Calculated properties

At the SevenNet-0 (machine-learned potential) level, Ba₄ZrSnTi₂O₁₂ [#25] shows a Voigt–Reuss–Hill shear modulus of 71.72 GPa, a Young's modulus E in the Hill approximation of 179.3 GPa, a maximum zone-centre vibrational frequency of the computational cell of 756.0 cm⁻¹, an E_mix (ref. Ba₂SnTiO₆ and Ba₂ZrTiO₆, both Amm2) of -9.884 meV/atom, an isotropic Poisson ratio (VRH) of 0.250 and a longitudinal wave speed cL in a polycrystal of 5.967 km/s.

According to rev-vdW-DF2, ordered GeS₀.₅Se₀.₅ [#31] has a Voigt–Reuss–Hill shear modulus of 20.92 GPa, a Young's modulus E in the Hill approximation of 50.81 GPa and an isotropic Poisson ratio (VRH) of 0.214.

At the PET-OMAD-S (machine-learned potential) level, ScTaB₂ (scandium tantalum boride) [#31] shows a Voigt–Reuss–Hill shear modulus of 146.4 GPa and a Young's modulus E in the Hill approximation of 346.2 GPa.

According to MACE-MPA-0 (machine-learned potential), ordered GaAs₀.₂₅P₀.₇₅ [#215] has a Voigt–Reuss–Hill shear modulus of 42.57 GPa, a Young's modulus E in the Hill approximation of 108.2 GPa, an E_mix (ref. GaAs and GaP, both F4̄3m) of 4.200 meV/atom, an isotropic Poisson ratio (VRH) of 0.272, an estimated Vickers hardness (empirical correlation) of 6.428 GPa and a longitudinal wave speed cL in a polycrystal of 5.615 km/s.

At the PET-MAD-S 1.6 (machine-learned potential) level, Ba₄H₃FCl₄ [#121] shows a Voigt–Reuss–Hill shear modulus of 19.38 GPa, a Young's modulus E in the Hill approximation of 49.53 GPa, a maximum zone-centre vibrational frequency of the computational cell of 909.6 cm⁻¹, an E_mix (ref. BaFCl and BaHCl, both P4/nmm) of -1.699 meV/atom, an isotropic Poisson ratio (VRH) of 0.278 and a longitudinal wave speed cL in a polycrystal of 3.856 km/s.

According to GGA-PBEsol, ordered In₀.₅Ga₀.₅Sb [#156] (remark: doubtful) has a Voigt–Reuss–Hill shear modulus of 22.79 GPa, a Young's modulus E in the Hill approximation of 58.89 GPa, an elastic stiffness c11 of 77.48 GPa, an elastic stiffness c12 of 35.75 GPa, an elastic stiffness c13 of 25.07 GPa and an elastic stiffness c33 of 98.63 GPa.

According to PET-MAD-S 1.6 (machine-learned potential), HfZr4Ta2N7 [C2/m] has a Voigt–Reuss–Hill shear modulus of 110.4 GPa, a Young's modulus E in the Hill approximation of 284.6 GPa and a maximum zone-centre vibrational frequency of the computational cell of 521.7 cm⁻¹.

At the MACE-MPA-0 (machine-learned potential) level, ordered Ga₀.₈Al₀.₂As [#8] shows a Voigt–Reuss–Hill shear modulus of 33.77 GPa, a Young's modulus E in the Hill approximation of 87.01 GPa, an isotropic Poisson ratio (VRH) of 0.288, an estimated Vickers hardness (empirical correlation) of 5.100 GPa, a longitudinal wave speed cL in a polycrystal of 4.866 km/s and a transverse wave speed cT in a polycrystalline solid of 2.655 km/s.

According to PET-OMAD-S (machine-learned potential), TaW₂N₃ (tantalum tungsten nitride) [#187] has a Voigt–Reuss–Hill shear modulus of 136.4 GPa, a Young's modulus E in the Hill approximation of 361.7 GPa, an elastic stiffness c11 of 548.6 GPa, an elastic stiffness c12 of 204.7 GPa, an elastic stiffness c13 of 251.4 GPa and an elastic stiffness c33 of 605.8 GPa.

According to PET-OMAD-S (machine-learned potential), VWSi₄ (vanadium tungsten silicide) [#12] has a Voigt–Reuss–Hill shear modulus of 153.6 GPa, a Young's modulus E in the Hill approximation of 364.9 GPa, an isotropic Poisson ratio (VRH) of 0.188, a longitudinal wave speed cL in a polycrystal of 7.343 km/s, a transverse wave speed cT in a polycrystalline solid of 4.551 km/s and an elastic Debye temperature θD of 636.0 K.

At the MACE-MPA-0+D3(BJ) (machine-learned potential) level, MgZnAl4O8 [F-43m] shows a Voigt–Reuss–Hill shear modulus of 101.4 GPa, a Young's modulus E in the Hill approximation of 261.0 GPa, a maximum zone-centre vibrational frequency of the computational cell of 745.5 cm⁻¹, an E_mix (ref. MgAl₂O₄ and ZnAl₂O₄, both Fd3̄m) of -3.360 meV/atom, an isotropic Poisson ratio (VRH) of 0.287 and a longitudinal wave speed cL in a polycrystal of 9.156 km/s.

According to SevenNet-l3i5 (machine-learned potential), GaScAl₂O₆ (gallium scandium aluminum oxide) [#146] has a Voigt–Reuss–Hill shear modulus of 100.1 GPa, a Young's modulus E in the Hill approximation of 257.4 GPa, an elastic stiffness c11 of 369.7 GPa, an elastic stiffness c12 of 163.4 GPa, an elastic stiffness c13 of 108.7 GPa and an elastic stiffness c33 of 312.2 GPa.

At the PET-OMAD-S (machine-learned potential) level, In₃P₂As [#119] shows a Voigt–Reuss–Hill shear modulus of 29.13 GPa, a Young's modulus E in the Hill approximation of 75.46 GPa, an elastic stiffness c11 of 107.6 GPa, an elastic stiffness c12 of 28.46 GPa, an elastic stiffness c13 of 48.88 GPa and an elastic stiffness c33 of 85.25 GPa.

According to PET-OMAD-S+D3(BJ) (machine-learned potential), Zn6Te2SSe3 [C2] has a Voigt–Reuss–Hill shear modulus of 26.74 GPa, a Young's modulus E in the Hill approximation of 70.44 GPa, a maximum zone-centre vibrational frequency of the computational cell of 310.3 cm⁻¹, an E_mix (ref. Zn₂SSe and Zn₂TeSe, both P4̄m2) of 4.890 meV/atom, an isotropic Poisson ratio (VRH) of 0.317 and a longitudinal wave speed cL in a polycrystal of 4.232 km/s.

At the PET-OMat-S (machine-learned potential) level, TaNbTe8 [P422] shows a Voigt–Reuss–Hill shear modulus of 11.80 GPa, a Young's modulus E in the Hill approximation of 31.01 GPa, a maximum zone-centre vibrational frequency of the computational cell of 211.8 cm⁻¹, an E_mix (ref. NbTe₄ and TaTe₄, both P4/mcc) of 2.624 meV/atom, an isotropic Poisson ratio (VRH) of 0.314 and a longitudinal wave speed cL in a polycrystal of 2.465 km/s.

At the PET-MAD-S 1.6 (machine-learned potential) level, rock-salt YN [#225] shows a Voigt–Reuss–Hill shear modulus of 120.5 GPa, a Young's modulus E in the Hill approximation of 284.8 GPa, an elastic stiffness c11 of 309.0 GPa, an elastic stiffness c12 of 68.81 GPa, an elastic stiffness c44 of 120.8 GPa and an isotropic Poisson ratio (VRH) of 0.181.

According to MACE-MPA-0 (machine-learned potential), YNbO₄ (yttrium niobium oxide) [#13] has a Voigt–Reuss–Hill shear modulus of 59.61 GPa, a Young's modulus E in the Hill approximation of 156.9 GPa, an isotropic Poisson ratio (VRH) of 0.317, a longitudinal wave speed cL in a polycrystal of 6.446 km/s, a transverse wave speed cT in a polycrystalline solid of 3.340 km/s and an elastic Debye temperature θD of 476.7 K.

According to MACE-MPA-0 (machine-learned potential), Ca₃NP [#221] has a Voigt–Reuss–Hill shear modulus of 47.96 GPa, a Young's modulus E in the Hill approximation of 116.9 GPa, an elastic stiffness c11 of 134.0 GPa, an elastic stiffness c12 of 36.80 GPa, an elastic stiffness c44 of 47.53 GPa and an isotropic Poisson ratio (VRH) of 0.218.

At the PET-MAD-S 1.6 (machine-learned potential) level, ordered Al₀.₂₅Ga₀.₇₅F₃ [#229] shows a Voigt–Reuss–Hill shear modulus of 65.75 GPa, a Young's modulus E in the Hill approximation of 168.5 GPa, a maximum zone-centre vibrational frequency of the computational cell of 698.4 cm⁻¹, an isotropic Poisson ratio (VRH) of 0.281, a longitudinal wave speed cL in a polycrystal of 7.597 km/s and a transverse wave speed cT in a polycrystalline solid of 4.191 km/s.

According to PET-OMat-S (machine-learned potential), CoPdNi₄Si₁₂ (cobalt palladium nickel silicide) [#65] has a Voigt–Reuss–Hill shear modulus of 41.31 GPa, a Young's modulus E in the Hill approximation of 113.5 GPa, a maximum zone-centre vibrational frequency of the computational cell of 400.2 cm⁻¹, an E_mix (ref. CoNi₂Si₆ and PdNi₂Si₆, both I4/mmm) of 2.406 meV/atom, an isotropic Poisson ratio (VRH) of 0.374 and a longitudinal wave speed cL in a polycrystal of 6.411 km/s.

According to DFT-LDA, B₄AsN₃ [#215] has a Voigt–Reuss–Hill shear modulus of 254.6 GPa, a Young's modulus E in the Hill approximation of 584.9 GPa, an E_mix (ref. BAs and BN, both F4̄3m) of 657.5 meV/atom, an isotropic Poisson ratio (VRH) of 0.149, an estimated Vickers hardness (empirical correlation) of 38.44 GPa and a longitudinal wave speed cL in a polycrystal of 11.78 km/s.

According to PET-OMat-S (machine-learned potential), Ni₃PdGe₂Si₂ [#6] has a Voigt–Reuss–Hill shear modulus of 53.63 GPa, a Young's modulus E in the Hill approximation of 142.9 GPa, a maximum zone-centre vibrational frequency of the computational cell of 368.7 cm⁻¹ and an E_mix (ref. Ni₂GeSi and Pd₂GeSi, both Pmc21) of 18.09 meV/atom.

At the GGA-PBEsol level, diamond cubic Si shows a Voigt–Reuss–Hill shear modulus of 61.20 GPa, a Young's modulus E in the Hill approximation of 150.8 GPa, an elastic stiffness c11 of 156.1 GPa, an elastic stiffness c12 of 62.35 GPa, an elastic stiffness c44 of 73.15 GPa and an isotropic Poisson ratio (VRH) of 0.232. Experimentally, Si (Fd-3m) has a shear modulus of 66.2 GPa, a Young's modulus of 160 GPa (diamond), a C11 of 165.7 GPa (diamond cubic, single crystal, 300 K, picosecond acoustics phonon imaging), a C12 of 64 GPa (cubic, single crystal, 298 K, adiabatic), a C44 of 80 GPa (single crystal, 300 K) and a Poisson's ratio of 0.23 (polycrystal).

According to PET-OMat-S (machine-learned potential), Hf2Nb4B2C3 [C2] has a Voigt–Reuss–Hill shear modulus of 142.4 GPa, a Young's modulus E in the Hill approximation of 346.0 GPa, a maximum zone-centre vibrational frequency of the computational cell of 669.8 cm⁻¹ and an E_mix (ref. Hf₂Nb₄C₅ and Hf₂Nb₄B₅, both C2) of -24.62 meV/atom.